First-principles data

With GGA-PBE, we obtain for Sn2Sc2Te5 (Cm, No. 8) a mean atomic volume of 32.2 Å³ per atom. With GGA-PBEsol, we obtain for the (010) surface of ZrRuP (Pnma) (3.9 Å film) a surface energy per unit area of 2.47 J/m2. With GGA-PBEsol, we obtain for the (11-20) surface of MgSnN2 (R3m) (5.1 Å film) a surface energy per unit area of 1.50 J/m2. With GGA-PBE, we obtain for the (100) surface of orthorhombic TiNiSi (12.3 Å film) a work function Φ of 4.69 eV. Calculations on In2Ga2AlAs5 (R3m, No. 160) with GGA-PBE yield an a-axis length of 4.189 angstrom, a cell length c of 51.39 angstrom, a density of 4.915 g cm⁻³, an average nearest-neighbor distance of 2.534 angstrom and a minimum nearest-neighbour distance of 2.482 angstrom. Calculations on a freestanding sheet of WMoTe2S2 with LAK yield an EA of 3.61 eV. Calculations on the (100) surface of BaCoNiAs2 (I-4m2, No. 119) (5.9 Å film) with LDA yield an average DOS within approximately ±0.2 eV of the Fermi level of 0.618 states/eV per atom. With MACE-MPA-0 (machine-learned potential), we obtain for AgCuAl (I4mm, No. 107) a mean atomic volume of 14.7 Å³ per atom. With GGA-PBE, we obtain for Zr3TaC4 (Pm-3m, No. 221) (remark: doubtful) an energy relative to the composition-weighted average of TaC and ZrC in their Fm-3m forms of -15.38 meV atom⁻¹. With PET-OMat-S (machine-learned potential), we obtain for the (100) surface of Ge2Si3 (C2/m, No. 12) (5.7 Å film, hydrogen-capped) a surface energy γ relative to the bulk crystal and gas-phase H2 of 0.219 J/m2. Experiment gives CoPd (alloy, Fm-3m) a saturation moment per atom of 1.165 μB (magnetic induction). Calculations on CoPd (R-3m, No. 166) with GGA-PBEsol yield a total magnetic moment per atom of 1.12 Bohr magnetons per atom. Calculations on a hafnium atom occupying a zirconium lattice site in Zr2CS MAX phase (1 in 16) with r2SCAN+rVV10 yield an average DOS within approximately ±0.4 eV of the Fermi level of 0.219 states/eV per atom.